{"compound": "LaSbSe", "space_group": "P4/nmm", "method": "r2SCAN+rVV10", "volume per atom [Å³/atom]": 27.9}
{"compound": "zirconium molybdenum silicide ZrMoSi", "space_group": "Pmmn", "method": "DFT-r2SCAN", "volume per atom [Å³/atom]": 17.1}
{"compound": "cesium lanthanum nickel bromide CsLaNiBr6", "space_group": "P312", "method": "r2SCAN+U+rVV10", "volume per atom [Å³/atom]": 39.1}
{"compound": "LaFeP2", "space_group": "P4/nmm", "method": "DFT-r2SCAN", "volume per atom [Å³/atom]": 18.8}
{"compound": "Fr2VTeSe2", "space_group": "C2/m", "method": "r2SCAN+rVV10", "volume per atom [Å³/atom]": 40.4}
{"compound": "sodium samarium bismuth selenide Na4Sm3BiSe8", "space_group": "R-3m", "method": "r2SCAN+rVV10", "volume per atom [Å³/atom]": 26.2}
{"compound": "Ca2Pt4Zn5 intermetallic", "space_group": "Fmmm", "method": "DFT-r2SCAN", "volume per atom [Å³/atom]": 18.4}
{"compound": "Ca2LaIn", "space_group": "P4/mmm", "method": "DFT-r2SCAN", "volume per atom [Å³/atom]": 33.2}
{"compound": "scandium cobalt germanide Sc3CoGe3", "space_group": "C2/m", "method": "DFT-r2SCAN", "volume per atom [Å³/atom]": 17.6}
{"compound": "cubic copper nitride", "experiment": "volume = 13.87 Å³/atom (diffraction)", "method": "DFT-r2SCAN", "volume per atom [Å³/atom]": 13.6}
{"compound": "thallium lead indium bromide Tl2Pb2InBr7", "space_group": "Imm2", "method": "r2SCAN+rVV10", "volume per atom [Å³/atom]": 37.8}
{"compound": "C16H12BrN", "space_group": "C2", "method": "r2SCAN+rVV10", "volume per atom [Å³/atom]": 10.3}
{"compound": "rubidium sodium gallium fluoride Rb3Na2GaF9", "space_group": "P-3m1", "method": "DFT-r2SCAN", "volume per atom [Å³/atom]": 15.3}
{"compound": "Y4Ir3Ga16", "space_group": "P4/mmm", "method": "DFT-r2SCAN", "volume per atom [Å³/atom]": 18.0}
{"compound": "Ca2Pt6BP", "space_group": "Pmmn", "method": "DFT-r2SCAN", "volume per atom [Å³/atom]": 17.1}
{"compound": "potassium lithium lutetium antimonide K2LiLuSb2", "space_group": "Ibam", "method": "r2SCAN+rVV10", "volume per atom [Å³/atom]": 33.3}